## NdAsO4 in P21/c
hybrid DFT (HSE06) results
remark: 4f levels left out
theoretical minimum vertical gap between the valence and conduction bands: 6.30 eV

## Ba3Sc2O5F2 in I4/mmm
hybrid DFT (HSE06) results
theoretical minimum vertical gap between the valence and conduction bands: 5.71 eV
theoretical E_g^SOC: 5.48 eV

## Sr3GeO in Pnma
hybrid DFT (HSE06) results
theoretical minimum vertical gap between the valence and conduction bands: 0.73 eV

## Li2OsO4 in P-1
hybrid DFT (HSE06) results
theoretical minimum vertical gap between the valence and conduction bands: 1.94 eV

## Pb3SiO5 in P21
hybrid DFT (HSE06) results
theoretical minimum vertical gap between the valence and conduction bands: 3.23 eV
theoretical E_g^SOC: 2.98 eV

## LuAgS2 in I41/amd
hybrid DFT (HSE06) results
theoretical minimum vertical gap between the valence and conduction bands: 3.57 eV

## CuPt-ordered GaAlAs2 in R3m
hybrid DFT (HSE06) results
theoretical minimum vertical gap between the valence and conduction bands: 1.69 eV
theoretical E_g^SOC: 1.57 eV
calculated density: 4.46 g/cc
decomposition energy ΔE_d (compound minus competing phases): 3 meV per atom

## β-K2SO4-type dibarium silicate
hybrid DFT (HSE06) results
theoretical minimum vertical gap between the valence and conduction bands: 6.42 eV
theoretical E_g^SOC: 6.43 eV

## Mg2ZnP2 in P3m1
hybrid DFT (HSE06) results
theoretical minimum vertical gap between the valence and conduction bands: 2.22 eV

## tetragonal lanthanum orthovanadate in I41/amd
hybrid DFT (HSE06) results
theoretical minimum vertical gap between the valence and conduction bands: 4.61 eV
theoretical E_g^SOC: 4.58 eV
measured: LaVO4 (P21/c): optical gap 3.4 eV (roughly, from a Tauc plot that assumes an indirect gap, at room temperature, by diffuse reflectance, on a polycrystal)

## Li5AlSi2O8 in C2
hybrid DFT (HSE06) results
theoretical minimum vertical gap between the valence and conduction bands: 6.67 eV

## V3MoO6 in R3
hybrid DFT (HSE06) results
theoretical minimum vertical gap between the valence and conduction bands: 1.81 eV